AlB2-type MgB2 in P6/mmm
functional: PBEsol, at 300 K with vibrations, on the crystal relaxed again in that
volume: 9.6 Å³ per atom
lab value: volume 9.68 Å³/atom (diffraction)

Na<sub>2</sub>Ga<sub>2</sub>GeS<sub>6</sub> in Fdd2, orthorhombic
functional: r2SCAN
lattice constant a: 12.604 Å
lattice constant b: 22.668 Å
lattice constant c: 7.312 Å
lab value: a = 12.405, b = 22.73, c = 7.274 Å (single crystal, 293 K, single-crystal X-ray diffraction, on the paper's own axes)

brucite Mg(OH)<sub>2</sub>
functional: r²SCAN+D3
lattice constant a: 3.130 Å
lattice constant c: 4.603 Å
lab value: a = 3.13, c = 4.74 Å (brucite)

BiVO2(SeO3)2 in P21/c
functional: MS2
volume: 13.9 Å³ per atom
lab value: volume 13.71 Å³/atom (293 K, diffraction)

β-HfB<sub>2</sub>O<sub>5</sub>
functional: SCAN
formation energy: -3.04 eV per atom

BaY<sub>2</sub>ZnO<sub>5</sub> in Pnma, orthorhombic
functional: revPBE+D3
formation energy: -2.90 eV per atom

galena (PbS) in Fm-3m, on the r2SCAN+rVV10 structure
functional: CAM-B3LYP
theoretical band gap: 3.13 eV
lab value: band gap 0.41 eV (direct)

cubic perovskite BaZrO<sub>3</sub>
functional: r2SCAN
electronic permittivity: 4.48
lab value: electronic permittivity 4